DFT results

Q: What does GGA-PBEsol give for Li2TaNbO6 (C2, No. 5)?
A: The ΔEf is -2.68 eV per atom.

Q: What does GGA-PBEsol give for Rh3Si2 (P-3m1)?
A: The DOS within ~0.2 eV of EF is 0.237 states/eV per atom.

Q: What does MACE-MPA-0 (machine-learned potential) give for MnFe (Pm-3m, No. 221) (-3% strain applied along the [111] axis)?
A: The V/N is 10.8 A^3/atom.

Q: What does PET-OMAD-S (machine-learned potential) give for ordered Mg0.5Zn0.5O (P-6m2, No. 187) ((10-10) biaxial strain, ε∥ = -1.5%, ε⊥ = 0)?
A: The total energy per atom referenced to zero strain is 4.911 meV atom⁻¹ and the mean in-plane stress σ∥ (positive = tensile) is -4.866 GPa.

Experimentally, Fe3PO7 (R3m) has an ordered moment of 4.14 μB (for Fe, at 4.5 K, by neutron diffraction, on a powder).
Task: estimate the HSEsol result for grattarolaite (Fe3PO7) (R3m, No. 160) (-0.75% isotropic strain within the (0001) plane) (remark: not the ground state).
Answer: largest atomic spin magnetic moment 3.945 μB

In experiments on CdTe (F-43m), the volume is 34.01 Å³/atom (diffraction).
Task: estimate the PET-OMat-S (machine-learned potential) result for wurtzite cadmium telluride.
Answer: V/N 36.4 A^3/atom

In experiments on TlBr (Pm-3m), the volume is 31.52 Å³/atom (diffraction).
Q: What does LDA give for CsCl-type TlBr (Pm-3m)?
A: The V/N is 28.4 A^3/atom.

Task: estimate the PET-OMat-S (machine-learned potential) result for Cu4GaAsO8 (I-4m2).
Answer: elastic tensor component C44 31.22 GPa

Task: estimate the MACE-MPA-0 (machine-learned potential) result for a 2D form of BiSbSe3 (remark: without LO-TO splitting).
Answer: highest phonon wavenumber at q = 0 (without LO–TO splitting) 215 1/cm

Task: estimate the PET-OMat-S (machine-learned potential) result for NiFe (P4/mmm, No. 123) ([001], [110] shear strain component = +2.25%).
Answer: total energy per atom referenced to zero strain 1.437 meV atom⁻¹ and shear stress 1.802 GPa

Q: What does WC give for Ca2TiSnO6 (Pmm2, No. 25) (remark: doubtful)?
A: The hole conductivity effective mass (directional harmonic mean) is 1.596 m_e.

Task: estimate the GGA-PBEsol result for CaZnO2 (R3m) (R3m order with 38% unlike pairs).
Answer: ΔEf -2.16 eV per atom

Q: What does optB88-vdW give for ZrTiVN3 (P-3m1, No. 164) (P-3m1 ordering, 0% unlike pairs) (remark: doubtful: it includes the strain energy of another functional's geometry)?
A: The ΔEf is -1.64 eV per atom.

Experiment gives VO2 (C2/m) a volume of 11.42 Å³/atom (diffraction).
Task: estimate the GGA-PBE result for VO2(B) (C2/m).
Answer: V/N 11.5 A^3/atom

Q: What does GGA-PBE give for CdZnSeTe (Pmm2, No. 25) (-2.4% isotropic strain within the (100) plane) (remark: without LO-TO splitting)?
A: The highest phonon wavenumber at q = 0 (without LO–TO splitting) is 184 1/cm.

Task: estimate the GGA-PBEsol result for theta-alumina.
Answer: mean first-shell distance at the Al site 1.865 angstrom

Task: estimate the GGA-PBEsol result for BaTiS3 (barium titanium sulfide) (Pm-3m, No. 221).
Answer: ΔEf -1.69 eV per atom

Q: What does PET-MAD-S 1.6 (machine-learned potential) give for Hf3Ti4N7 (Immm, No. 71)?
A: The V/N is 10.5 A^3/atom.

Q: What does PET-OMAD-S+D3(BJ) (machine-learned potential) give for W2Mo2S7Se (Pm, No. 6) (remark: without LO-TO splitting)?
A: The highest phonon wavenumber at q = 0 (without LO–TO splitting) is 453 1/cm.

Q: What does GGA-PBEsol give for ScTaO4 (P-4m2)?
A: The hole conductivity effective mass (directional harmonic mean) is 1.189 m_e.

Task: estimate the GGA-PBEsol result for Pt2Ge (P63/mmc, No. 194) (pressurized to 1.5 GPa).
Answer: cell length a 4.193 angstrom, lattice parameter c 5.959 angstrom, calculated density 16.94 g cm⁻³, average nearest-neighbor distance 2.561 angstrom, shortest Ge nearest-neighbour distance 2.421 angstrom and largest Ge–ligand distance in the first coordination shell 2.421 angstrom

Q: What does GGA-PBE give for NiCoIn (P63/mmc, No. 194) (pressurized to 4 GPa)?
A: The DOS within ~0.2 eV of EF is 1.210 states/eV per atom and the near-EF spin polarization is -45.62 %.

Task: estimate the GGA-PBEsol result for Ir2PtNiSi4 (Pm, No. 6).
Answer: DOS within ~0.2 eV of EF 0.230 states/eV per atom

Task: estimate the PET-OMAD-S (machine-learned potential) result for Fe2Si5 (P4/mmm, No. 123) (-1.5% isotropic strain within the (001) plane).
Answer: V/N 12.6 A^3/atom

Q: What does r²SCAN give for a 2D form of Sb2SeTe2 (uniaxially strained by -0.75% along a shortest lattice vector) (remark: doubtful)?
A: The ionization potential (IP) is 5.07 eV.

Task: estimate the rVV10 result for Al2B2N3As (Pmm2) (at 6 GPa).
Answer: computed minimum direct band gap 0.472 eV

Task: estimate the GGA-PBEsol result for NaTiSi2O6 pyroxene (C2/c, No. 15).
Answer: total magnetic moment per atom 0.10 μ_B/atom

Q: What does r²SCAN give for TiTaW6 (Pmmm, No. 47) (-0.8% isotropic strain within the (001) plane)?
A: The cell length a is 3.157 angstrom, the cell parameter along the b axis is 6.299 angstrom, the lattice parameter c is 6.440 angstrom, the calculated density is 17.27 g cm⁻³, the average nearest-neighbor distance is 2.739 angstrom and the shortest W nearest-neighbour distance is 2.727 angstrom.

Q: What does HSE03 give for BaSrPt2O6 (P-6m2) (at 2.5 GPa)?
A: The computed minimum direct band gap is 3.462 eV.

Task: estimate the PBE+D4 result for Au2BiSbSe4 (Cc, No. 9) (remark: doubtful: it includes the strain energy of another functional's geometry).
Answer: ΔEf -0.02 eV per atom

Q: What does MACE-MPA-0 (machine-learned potential) give for Ba2ZrSnO6 (P4/mmm)?
A: The lowest zone-centre optic mode frequency (negative when imaginary) is 72.84 1/cm.

Task: estimate the GGA-PBE result for LiScCoH5 (P4/nmm).
Answer: cell length a 4.512 angstrom, lattice parameter c 6.580 angstrom, calculated density 2.873 g cm⁻³, average nearest-neighbor distance 1.723 angstrom, shortest Co nearest-neighbour distance 1.552 angstrom and largest Co–ligand distance in the first coordination shell 1.579 angstrom